formula  space group  case  theory  remark  cell volume per atom [Å3/atom]  experiment
Hg4STe3  P3m1  -  Stillinger-Weber (force field)  -  31  -
trigonal MgHgS2  P3m1  -  HSE  -  24  -
cubic MgYPdAg  F-43m  -  r²SCAN  -  20  -
monoclinic Cs2SrPb2Se4  C2/m  (001) biaxial strain, ε = -1.5%  GGA-PBEsol  -  35  -
rhombohedral Na3LuF6  R3  -  HSE  -  15  -
orthorhombic In4GaPAs4  Imm2  -  GGA-PBEsol  -  26  -
monoclinic In2GaAlP4  Pm  -3% uniaxial strain parallel to [010]  GGA-PBEsol  -  22  -
trigonal GeSiC  P3m1  pressurized to 12 GPa  r2SCAN+SOC  -  13  -
hexagonal rubidium chloride  P63/mmc  -  LDA  -  32  RbCl (Fm-3m): volume = 35.60 Å³/atom (diffraction)
monoclinic aluminium vanadate  P2/c  pressurized to 3 GPa  r²SCAN  -  9  -
triclinic CaAg2SiSeS3  P1  -  LDA  doubtful: it relaxed to a cell whose proportions differ from the given one's by over 8%  21  -
B4PAsSb2  Pmm2  -  MS1  -  15  -